crystal; symmetry; functional; formation energy per atom [eV/atom]; observed
Mg1 Pb5; P63/mmc, hexagonal; r²SCAN; 0.06; -
Nd1 Pt1 Sb1; P63mc, hexagonal; GGA-PBEsol; -1.11; -
Ti2Ru4SiB; P4/mmm; r²SCAN; -0.59; -
Ga2 Gd1; P42/mmc, tetragonal; r²SCAN; -0.74; Ga2 Gd1 (P6/mmm): formation enthalpy -218.4 kJ/mol, or -0.7545 eV/atom (high-temperature direct synthesis calorimetry)